Computed values

* CdSnAsSb (space group Cc), +1% uniaxial strain along [001]: optPBE-vdW strain energy 0.454 meV per atom, uniaxial stress (tension positive) 0.505 GPa
* Mg2ScN (space group R-3m), on the lattice of Mg2InN: PBEsol K$_{0}$ 70 GPa
* Hf$_{3}$BN$_{2}$ (space group No. 71): SOGGA electronic DOS in a window of about ±0.2 eV centered on the Fermi energy 0.237 states/eV per atom
* Sc$_{4}$Ag$_{2}$CuAl (space group No. 166): HSE03 K$_{0}$ 84 GPa
* Sr$_{2}$AsI (space group No. 166): HISS atomic volume 36.1 Å³/atom
* SnSiSSe$_{3}$ (space group No. 11): HSE12 computed E$_{g}$ 1.59 eV
* PtFe$_{6}$Ni$_{7}$ (space group No. 123): BEEF-vdW total magnetic moment per atom 1.44 Bohr magnetons per atom
* Ti$_{5}$Co$_{2}$ (space group No. 15), +2% uniaxial strain along [010]: r²SCAN longest Co bond length in the first coordination shell 2.867 Å
* Zr$_{2}$Ti$_{2}$MoC$_{4}$ (space group No. 8), -1.5% biaxial strain in the (001) plane: r²SCAN atomic volume 12.3 Å³/atom
* IrCu$_{2}$Ni (space group No. 139), -1.6% biaxial strain in the (100) plane: PBEsol total magnetic moment per atom 0.20 Bohr magnetons per atom
* FeRu$_{4}$In$_{5}$ (space group No. 123), at 7.5 GPa: MS-PBEl computed E$_{g}$ 0.00 eV
* Co8ZnInAl6 (space group Fmmm): PBEsol atomic volume 11.7 Å³/atom
* NbSn$_{2}$S$_{4}$Se$_{2}$ (space group No. 156): vdW-DF2 computed E$_{g}$ 0.00 eV
* TaZnAl2 (space group I-4m2): WC longitudinal wave velocity of the polycrystalline aggregate 5.669 km/s, polycrystalline shear wave velocity 3.365 km/s, Debye temperature from elastic constants 446.3 K
* C7H5N (space group Pc): rVV10 (remark: doubtful) hole effective mass m$_{h}$* harmonically averaged over directions 7.721 m_0
* YPt3Ge (space group P4mm): HSE06 formation energy per atom -1.08 eV atom⁻¹
* InGaAl5P7 (space group R3m), +1% biaxial strain in the (0001) plane: PET-OMat-S (machine-learned potential) strain energy 2.288 meV per atom, mean in-plane normal stress in the tension-positive convention 1.672 GPa
* SrMg2F6 (space group C2/m): PBEsol atomic volume 14.2 Å³/atom
* ZrW$_{2}$C$_{2}$ (space group No. 71): r²SCAN+SOC formation energy per atom -0.34 eV atom⁻¹
* wolframite-type scandium niobate: evGW@r²SCAN computed minimum direct band gap 6.045 eV [measured: band gap = 4.8 eV (monoclinic wolframite-type, powder, UV-vis diffuse reflectance)]
* alpha-Bi$_{2}$SeO$_{5}$ (space group No. 39), +3% biaxial strain in the (010) plane: r²SCAN+D3(BJ) atomic volume 16.4 Å³/atom [measured: unstrained Bi2SeO5 (Aem2): volume = 15.91 Å³/atom (293 K, diffraction)]
* M-niobia, -1% uniaxial strain along [110]: r²SCAN CBM effective mass 0.53 m_0 [measured: unstrained Nb2O5 (phase not stated): electron mass = 3 m_e (density-of-states)]
* PoSe$_{2}$ (space group No. 12): RS-DDH computed E$_{g}$ 0.77 eV
* Nb$_{2}$CoCu (space group No. 139): r²SCAN electronic DOS in a window of about ±0.2 eV centered on the Fermi energy 0.848 states/eV per atom, Voigt–Reuss–Hill shear modulus 47.25 GPa, Young's modulus E in the Hill approximation 130.8 GPa, elastic stiffness constant C$_{11}$ 220.3 GPa, elastic stiffness constant C$_{12}$ 207.6 GPa, elastic stiffness constant C$_{13}$ 146.1 GPa